DFT (PBEsol) gives CrN$_{3}$NbTi (space group Imm2, orthorhombic) (pressurized to 16 GPa) a lattice constant a of 2.949 Å, a unit cell dimension b of 4.174 Å, a lattice parameter c of 8.774 Å, a calculated density of 7.220 g cm⁻³, an average distance from each atom to its closest neighbor of 2.035 Å and an average distance from the Ti site to its 6 nearest neighbors of 2.071 Å.

DFT (PBE) gives Al$_{3}$Co$_{3}$GeIn$_{6}$ (space group P6$_{3}$/mmc, hexagonal) a largest local magnetic moment (spin contribution) of 0.000 μB.

RPBE gives Bi$_{2}$Co$_{4}$LiP (space group P4/mmm, tetragonal) a theoretical E$_{g}$ of 0.00 eV.

DFT (r2SCAN) predicts that pyrite-type ruthenium(IV) sulfide (space group Pa-3, cubic) has an average volume per atom of 14.9 Å^3/atom. Experiment gives RuS2 (Pa-3) a volume of 14.72 Å³/atom (diffraction).

RPBE predicts that C$_{2}$MoSi (space group P3m1, trigonal) (pressurized to 16 GPa) has a DOS within ~0.2 eV of E$_{F}$ of 0.403 states/eV per atom.

DFT (PBE) predicts that wurtzite-derived zinc silicon nitride (under biaxial strain of -1% in the (010) plane) has an average volume per atom of 10.4 Å^3/atom.

DFT (PBEsol) gives TiNbO4 (space group I-4m2) (+1.2% biaxial strain in the (001) plane) an average volume per atom of 12.2 Å^3/atom.

rev-vdW-DF2 predicts that Se$_{2}$Te$_{2}$TiW (space group P3m1, trigonal) has a formation energy per atom of -0.54 eV per atom.

DFT (PBEsol) gives alpha-tungstia (space group P4/ncc, tetragonal) (under biaxial strain of +1.2% in the (001) plane) a strain energy per atom of 1.367 meV/atom and a ⟨σ$_{∥}$⟩ (tension positive) of 1.306 GPa.

DFT (PBEsol) gives HNa$_{2}$ (space group P-3m1, trigonal) a DOS within ~0.2 eV of E$_{F}$ of 0.187 states/eV per atom and a Fermi velocity averaged over the Fermi surface of 7.341 10⁵ m/s.

GFN1-xTB (tight binding) predicts that As$_{2}$In$_{5}$P$_{3}$ (space group R3m, rhombohedral) has an average volume per atom of 27.1 Å^3/atom.

PBE+D3(BJ) predicts that AgHP2O6 (space group No. 155) (remark: doubtful: it includes the strain energy of another functional's geometry) has a formation energy per atom of -0.70 eV per atom.

DFT (LDA) gives HfSe$_{8}$TaZr$_{2}$ (space group P2/m, monoclinic) a theoretical E$_{g}$ of 0.00 eV.

r²SCAN+D3(BJ) gives CaInP$_{2}$Rb (space group P-4m2, tetragonal) a theoretical E$_{g}$ of 1.17 eV.

PET-OMat-S (machine-learned potential) gives RuTi (space group Pm-3m, cubic) (lattice fixed to that of ZrRu) a bulk modulus B of 89 GPa.

MACE-MPA-0 (machine-learned potential) gives CdSnO3 (space group C2/m) (+2.4% biaxial strain in the (100) plane) a strain energy per atom of 5.957 meV/atom and a ⟨σ$_{∥}$⟩ (tension positive) of 2.641 GPa.

MACE-MPA-0 (machine-learned potential) predicts that Co$_{7}$Cu (space group C2/m, monoclinic) (uniaxial [001] strain of +0.5%) has an average volume per atom of 11.1 Å^3/atom.

DFT (PBEsol) gives Cu$_{2}$LiNaSe$_{2}$ (space group Immm, orthorhombic) (under biaxial strain of +1% in the (001) plane) a strain energy per atom of 0.480 meV/atom and a ⟨σ$_{∥}$⟩ (tension positive) of 0.305 GPa.

HSE06@PBE gives barium triselenide (BaSe$_{3}$) (space group P-42$_{1}$m, tetragonal) (under biaxial strain of +0.75% in the (001) plane) a theoretical E$_{g}$ of 1.81 eV. In the lab, unstrained BaSe3 (P-421m) shows a band gap of 1.6 eV (powder, optical absorption edge).

rVV10 gives ZnGe2HfO5 (space group P3m1) (remark: doubtful) a lattice parameter c of 14.97 Å.

PBE+D3(BJ) gives Cl$_{4}$CuY (space group P2/m, monoclinic) an average distance from the Y site to its 6 nearest neighbors of 2.637 Å.

DFT (LDA) gives Ga$_{2}$InO$_{6}$Sc (space group R3, rhombohedral) (under biaxial strain of -1.5% in the (0001) plane) (remark: doubtful) a m$_{h}$* (harmonic average over directions) of 2.078 m₀ and a strain energy per atom of 6.603 meV/atom.

HSE03 gives a free-standing 2D crystal of molybdenum(IV) selenide (MoSe$_{2}$) (uniaxial strain of -2.4% in the sheet plane, transverse to the shortest primitive vector) a theoretical E$_{g}$ of 1.93 eV.

DFT (r2SCAN) predicts that AlLi$_{2}$Rh (space group F-43m, cubic) (remark: without LO-TO splitting) has a highest Γ-point phonon frequency of 449 cm⁻¹.

DFT (PBE) gives phenacite-type trigermanium tetranitride (uniaxial [0001] strain of +2.4%) an avg. transverse strain ε$_{T}$ of -0.467 %.

PBEsol+U gives cadmium monoxide (CdO) (space group Fm-3m, cubic) a maximum phonon frequency at Γ (simulation cell) of 435.7 cm⁻¹.

DFT (PBEsol) gives α-Ga2O3 (space group R-3c) (-1.5% uniaxial strain along [1-100]) an electron band mass of 0.23 m₀. In the lab, Ga2O3 (alpha (corundum, rhombohedral), R-3c) shows an electron mass of 0.316 m_e (film, along c, infrared ellipsometry).

AM05 predicts that Ge$_{3}$Hf$_{3}$N$_{8}$ (space group C2, monoclinic) has a m$_{h}$* (harmonic average over directions) of 0.873 m₀.

DFT (PBE) gives rocksalt zirconium(III) nitride (space group Fm-3m, cubic) a bulk modulus B of 252 GPa. Experimentally, it has a bulk modulus of 249 GPa (cubic rocksalt).

DFT (PBE) predicts that BiKSe$_{6}$Ti$_{2}$ (space group P4/mmm, tetragonal) has an average volume per atom of 25.7 Å^3/atom.

PW91 gives a free-standing 2D crystal of GePbSnTe$_{4}$ (isotropic in-plane strain of -0.8%) (remark: doubtful) an E$_{vac}$ − E$_{F}$ of 5.14 eV.

hybrid DFT (HSE06) predicts that Al5P2As3 (space group I-4m2) has a theoretical E$_{g}$ of 2.10 eV.